HSE06@PBE predicts that Ta2O5 (tantalum pentoxide) in Cm (sheared by +1.5% between the [001] and [010] axes) has a calculated E_g (direct) of 5.135 eV. Experimentally, unstrained Ta2O5 (Amm2) has a band gap of 4.0 eV (powder, diffuse reflectance).
PBE gives a 2D sheet of Pt2Ti2S4Te3Se (remark: doubtful) a density of states within about 0.2 eV of the Fermi energy of 0.258 states/eV per atom.
LDA predicts that Cr2SeTe in P4mm has a net magnetization of 0.15 Bohr magnetons per atom.
PBEsol gives WFe2 in P6_3/mmc (sheared by +1.2% between the [0001] and [1-100] axes) (remark: doubtful) a net magnetization of 0.40 Bohr magnetons per atom.
LDA gives MoWO6 in P4/mmm (remark: doubtful) a density of states within about 0.2 eV of the Fermi energy of 0.103 states/eV per atom.
LDA predicts that wurtzite boron phosphide (remark: without LO-TO splitting) has a highest Γ-point phonon frequency of 814 1/cm. Experimentally, BP (zinc blende, F-43m) has a highest zone-centre phonon of 794 cm⁻¹ (300 K, Raman scattering).
PBE gives SrZn2Ge2 in I4/mmm (-1% uniaxial strain along [100]) a calculated bandgap of 0.00 eV. In the lab, unstrained SrZn2Ge2 (I4/mmm) shows a band gap of 0 eV (metallic, no gap).
optB88-vdW predicts that PbZnS2 in P4mm (remark: without LO-TO splitting) has a highest Γ-point phonon frequency of 247 1/cm.
PET-OMAD-S (machine-learned potential) predicts that rhombohedral KNbO3 in R3m has a minimum optical phonon frequency ω_min at the Γ point (imaginary modes negative) of 174.5 1/cm.
r2SCAN gives NbW3Se6Te2 in Pm (remark: doubtful: it includes the strain energy of another functional's geometry) a formation energy from the elements of -0.55 eV atom⁻¹.
HSE06@PBE gives Al3P2As in Pmm2 (sheared by +2.4% between the [001] and [100] axes) a calculated E_g (direct) of 2.089 eV.
PBEsol predicts that TiMoN in C2/c has a density of states within about 0.4 eV of the Fermi energy of 0.575 states/eV per atom.
PBEsol predicts that In2AsSb in P-4m2 has a K_0 of 50 GPa.
optB86b-vdW predicts that Th2P2SeS in P2_1/m has a density of states within about 0.4 eV of the Fermi energy of 0.257 states/eV per atom.
optB88-vdW gives MoWSeTe3 in Pm a formation energy from the elements of -0.21 eV atom⁻¹.
PBEsol0 predicts that Sn2ZrPb3O9 in P-3m1 has a calculated bandgap of 4.56 eV.
AM05 predicts that ZnSbS in Pnma has a calculated bandgap of 0.00 eV.
HSE06@PBE predicts that Mg6SeTe5 in Cmmm (biaxial ε_∥ = +1.6%, (001) plane) has a calculated E_g (direct) of 1.117 eV.
PBE predicts that L12 Ni3Pd in Pm-3m (spins ferromagnetic) has a mean atomic volume of 12.1 A^3/atom.
PBE+U gives CrTlS2O8 in P321 a formation energy from the elements of -1.91 eV atom⁻¹.
r2SCAN predicts that Tl3B2Ta2NbO12 in Amm2 has a formation energy from the elements of -2.51 eV atom⁻¹.
PBEsol gives MnCuSb in I-4m2 (biaxial ε_∥ = +0.75%, (110) plane) a net magnetization of 0.00 Bohr magnetons per atom.
PBEsol gives GeSi2N4 in Cc (uniaxial [001] strain of -3%) a strain-induced change in total energy of 13.33 meV/atom and a uniaxial tensile stress (negative in compression) of -13.97 GPa.
HSE06@PBE predicts that InGaSTe in Pm (+2.4% biaxial strain in the (001) plane, other dimensions held) has a calculated bandgap of 1.29 eV.